Within GW (G₀W₀@PBE), C10H10Cl2ZnN6O2 (space group P-1) (on the lattice of C10H10Cl2HgN6O2) is found to have a calculated lowest direct band-gap energy E_dir of 5.290 eV.
Within DFT-HSE06, cadmium zinc oxide (CdZnO2) (space group P3m1) (uniaxial strain ∥ [1-100]: -1%) is found to have a calculated lowest direct band-gap energy E_dir of 1.272 eV.
Within HSE06+D3(BJ), C48H20Cl4 (space group P-1) (at 4 GPa) is found to have a calculated lowest direct band-gap energy E_dir of 2.640 eV.
Within DFT-HSE06, yttrium gallium nitride (YGaN2) (space group P-3m1) is found to have a calculated lowest direct band-gap energy E_dir of 1.683 eV.
Within rVV10, CH8AsN3O4 (space group P21/c) is found to have a calculated lowest direct band-gap energy E_dir of 3.493 eV.
Within r2SCAN+D3(BJ), C4H10N2O4 (space group P212121) is found to have a calculated lowest direct band-gap energy E_dir of 5.380 eV. In the lab, C4H10N2O4 (P212121) shows an optical gap of 5.1 eV (single crystal, UV-vis absorbance and diffuse reflectance edge).
SrCaTi2O6 (space group P4/mmm) was studied in TPSS, where its calculated lowest direct band-gap energy E_dir equals 2.220 eV.
Within DFT-r2SCAN, cadmium zinc oxide (CdZn3O4) (space group P-4m2) ((001) in-plane biaxial strain of -0.75%) is found to have a calculated lowest direct band-gap energy E_dir of 0.620 eV. As measured, CdZn3O4 (alloy, P63mc) has a band gap of 2.46 eV (film, near-band-edge luminescence).
Within DFT-r2SCAN, calcium nickel fluoride (CaNiF6) (space group R-3) is found to have a calculated lowest direct band-gap energy E_dir of 2.240 eV.
C8H2F4S4 (space group C2/m) (at 4.5 GPa) was studied in HSE06+D3, where its calculated lowest direct band-gap energy E_dir equals 2.850 eV and its hole effective mass (harmonic mean over directions) equals 1.379 m₀.
Ag4SnSiS2Te4 (space group Cm) (under uniaxial strain of +3.6% in the [010] direction, other dimensions fixed) was studied in DFT-HSE06, where its calculated lowest direct band-gap energy E_dir equals 1.068 eV, its strain energy equals 6.008 meV atom⁻¹ and its longitudinal stress in uniaxial tension (+) or compression (−) equals 1.685 GPa.
Within rVV10, C15Bi2O15W3 (space group P-1) is found to have a calculated lowest direct band-gap energy E_dir of 1.895 eV.
Within CAM-B3LYP, CuNb13O33 (space group C2/m) (+3% biaxial strain in the (100) plane) (remark: doubtful: the k-mesh, or the interpolation on it, may be too coarse) is found to have a calculated lowest direct band-gap energy E_dir of 6.159 eV.
CsPbCoH6 (space group Cm) was studied in DFT-HSE06, where its calculated lowest direct band-gap energy E_dir equals 3.171 eV.
Within DFT (LDA), GST-124 (GeSb2Te4) (space group R3m) (under uniaxial strain of +2.4% in the [11-20] direction, other dimensions fixed) is found to have a calculated lowest direct band-gap energy E_dir of 0.256 eV.
Within r2SCAN0, CsGaCdCl6 (space group P312) is found to have a calculated lowest direct band-gap energy E_dir of 6.132 eV.
Within PBEsol0, AgInTe2 (space group I-42d) is found to have a calculated lowest direct band-gap energy E_dir of 1.423 eV. In the lab, it shows a smallest direct gap of 1.12 eV (300 K, absorption).
SnGe4S3Te2 (space group R3m) ((0001) in-plane biaxial strain of +1.6%) was studied in DFT-HSE06, where its calculated lowest direct band-gap energy E_dir equals 0.886 eV.
C3Te2 (space group Cmce) was studied in DFT-r2SCAN, where its calculated lowest direct band-gap energy E_dir equals 0.658 eV.
C40H60N2O6 (space group P-1) (at 2 GPa) was studied in DFT (LDA), where its calculated lowest direct band-gap energy E_dir equals 1.160 eV. In experiments on C40H60N2O6 (P-1), the optical gap is 1.91 eV (film, optical absorption).
C6Cl2N2S4 (space group P21/c) ((001) in-plane biaxial strain of -1.2%) was studied in r2SCAN+D3(BJ), where its calculated lowest direct band-gap energy E_dir equals 0.964 eV.
Within HSE03, LiHg2InSe2S2 (space group P-4) ((001) in-plane biaxial strain of +1%) is found to have a calculated lowest direct band-gap energy E_dir of 1.345 eV.
CF5NS2 (space group P-1) was studied in HSE06+D3, where its calculated lowest direct band-gap energy E_dir equals 4.833 eV.
Within DFT-HSE06, Ba4Ge3O10 (space group I4/mmm) is found to have a calculated lowest direct band-gap energy E_dir of 2.203 eV.
Within vdW-DF3-opt2, Hf4SnS7Se3 (space group P3m1) is found to have a calculated lowest direct band-gap energy E_dir of 1.264 eV.
C2Cl4N3P (space group Cmcm) ((001) in-plane biaxial strain of +0.5%) was studied in M06-2X, where its calculated lowest direct band-gap energy E_dir equals 7.596 eV.
rhombohedral Lu6MoO12 was studied in rSCAN, where its calculated lowest direct band-gap energy E_dir equals 2.491 eV.
C16H12N2O8PtS4 (space group P-1) (at 2 GPa) was studied in HSE06+D3(BJ) (remark: doubtful: the cell isn't fully relaxed), where its calculated lowest direct band-gap energy E_dir equals 2.141 eV.
Within GLLB-SC, Ca2CPNIBr (space group Pm) is found to have a calculated lowest direct band-gap energy E_dir of 4.668 eV.
tin titanium oxide (Sn2TiO4) (space group P42/mbc) (uniaxial strain ∥ [110]: -3%) was studied in DFT-HSE06, where its calculated lowest direct band-gap energy E_dir equals 1.951 eV. In experiments on unstrained Sn2TiO4 (P42/mbc), the band gap is 1.5 eV (powder, surface photovoltage spectroscopy).
Sb2Te3 (space group I41md) (on the lattice of In2Te3) was studied in M06-SX, where its calculated lowest direct band-gap energy E_dir equals 0.771 eV.
C4H8N10O8 (space group P-1) (at 3 GPa) was studied in HSE06+D3(BJ), where its calculated lowest direct band-gap energy E_dir equals 3.769 eV and its hole effective mass (harmonic mean over directions) equals 3.641 m₀.